With GGA-PBE, we obtain for the Co-Cu-Ga compound CoCuGa<sub>3</sub> (P3m1) a density of states within about 0.2 eV of the Fermi level of 0.300 states/eV per atom, a Drude plasma energy (mean over directions) of 4.547 eV, a Drude plasma energy (in the basal plane) of 4.987 eV, a Drude plasma energy (along c) of 3.504 eV, a resistivity times mean free path, ρλ (mean over directions) of 15.88 10⁻¹⁶ Ω m² and a resistivity times mean free path, ρλ (in the basal plane) of 13.31 10⁻¹⁶ Ω m².

Calculations on B20 MnSi (P213) with GGA-PBE yield a lattice constant a of 4.517 Å, a density of 5.984 g/cm³, a mean distance to the nearest neighbour of 2.279 Å and a shortest distance from Mn to another atom of 2.279 Å. In experiments on it, a = 4.56 Å (B20, 298 K) and the density is 5.85 g/cm³ (cubic, theoretical density).

With GGA-PBE, we obtain for ordered Ge<sub>0.25</sub>Si<sub>0.75</sub>O<sub>2</sub> (Immm) (strained +1.5% in shear between [010] and [001]) a hole mass (harmonic mean over directions) of 1.327 m_e, an energy relative to the unstrained cell of 0.546 meV/atom and a shear stress of 1.363 GPa.

Calculations on 1T-TaS2 (P-3m1) (-0.5% uniaxial strain along [1-100]) with LDA (remark: without LO-TO splitting) yield a highest zone-center phonon of 384 cm-1. In the lab, unstrained TaS2 (2H, P63/mmc) shows a highest zone-centre phonon of 404 cm⁻¹ (single crystal, 300 K, Raman spectroscopy).

With GGA-PBEsol, we obtain for Sc<sub>3</sub>BN<sub>4</sub> (Pm) a volume of 11.9 Å³/atom.

Calculations on LuPO<sub>4</sub> (P6<sub>2</sub>22) with HSE06@PBE yield a calculated smallest direct gap of 7.194 eV. As measured, LuPO4 (I41/amd) has an optical gap of 8.6 eV (host exciton creation energy).

Calculations on the Mg-Ce-Pt-Ag compound Mg<sub>4</sub>CePtAg<sub>2</sub> (R-3m) (-1.5% strain applied along the [11-20] axis) with PET-OMat-S (machine-learned potential) yield a volume of 22.4 Å³/atom.

Calculations on ordered Hf<sub>0.25</sub>Zr<sub>0.75</sub>S<sub>2</sub> (Pmm2) with GGA-PBE yield an electron effective mass of 0.19 m_e.

Calculations on 2H-GaAs with GFN1-xTB (tight binding) yield a bulk modulus of 54 GPa. When GaAs (F-43m) is measured, the bulk modulus is 75.4 GPa (single crystal, 298 K, from single-crystal elastic constants).

With rev-vdW-DF2, we obtain for MgCu2O3 (P4mm) a volume of 12.4 Å³/atom. In the lab, MgCu2O3 (Pmmn) shows a volume of 9.94 Å³/atom (diffraction).

Calculations on Cs2Tl2I3Cl3 (R3m, no. 160) (under biaxial strain of -1% in the (0001) plane) with SevenNet-l3i5 (machine-learned potential) yield an energy relative to the unstrained cell of -2.258 meV/atom and a mean in-plane stress, positive in tension of -0.002 GPa.

With GGA-PBEsol, we obtain for ordered Na<sub>0.5</sub>Li<sub>0.5</sub>S (P3m1) ((0001)-plane biaxial strain: +1%) a volume of 19.3 Å³/atom.

Calculations on ZnSnO3 (C2/m) (+2% uniaxial strain along [010], other dimensions held) with GGA-PBEsol (remark: doubtful) yield a hole mass (harmonic mean over directions) of 2.857 m_e.

Calculations on BiSbTe<sub>3</sub> (C2/m) with PBE+D3(BJ) yield a formation energy of -0.13 eV/atom.

With r²SCAN, we obtain for CoZrP<sub>2</sub> (cobalt zirconium phosphide) (P4/nmm) (+3% strain applied along the [001] axis) (remark: without LO-TO splitting) a highest zone-center phonon of 389 cm-1.

Calculations on Ga2Al2AsSb3 (R3m) (-1.5% uniaxial strain along [0001]) with r²SCAN yield a volume of 27.2 Å³/atom.

With Tersoff (force field), we obtain for GeSi<sub>11</sub> (Cm) a volume of 20.2 Å³/atom.

Calculations on the Al-Cu compound AlCu (R-3m) (using the PtCu cell parameters) with SCAN yield a calculated band gap of 0.00 eV. Measurements on unstrained AlCu (body-centered orthorhombic) find a band gap of 0 eV (metallic, no gap).

With TPSS, we obtain for L12 PtNi3 (Pm-3m) (at 6 GPa) a density of states within about 0.2 eV of the Fermi level of 1.463 states/eV per atom, a mean Fermi velocity of 2.691 10⁵ m/s, a spin polarisation near the Fermi level of -63.91 % and a largest spin moment on one atom of 0.712 μB.

Calculations on Zr<sub>10</sub>CrSb<sub>5</sub> (zirconium chromium antimonide) (I422) with GGA-PBE yield a formation energy of -0.59 eV/atom.

With PBE+rVV10L, we obtain for SrTiO<sub>3</sub> (strontium titanium oxide) (R3m) a calculated band gap of 1.99 eV. Experiment gives SrTiO3 (Pm-3m) a band gap of 3.22 eV (ellipsometry).

Calculations on Cu<sub>3</sub>CTe (Amm2) with GGA-PBEsol yield a density of states within about 0.2 eV of the Fermi level of 0.523 states/eV per atom.

Calculations on LaPb<sub>2</sub>TaO<sub>6</sub> (lanthanum lead tantalum oxide) (Pmm2) with GGA-PBEsol yield a density of 8.039 g/cm³, a mean distance to the nearest neighbour of 2.080 Å, a lattice constant a of 3.951 Å, a lattice constant b of 7.963 Å, a lattice constant c of 5.451 Å and a mean distance from the La site to its 6 nearest neighbours of 2.463 Å.

Calculations on Al<sub>3</sub>NAs<sub>2</sub> (Imm2) with LAK (remark: doubtful: it includes the strain energy of another functional's geometry) yield a formation energy of -0.66 eV/atom.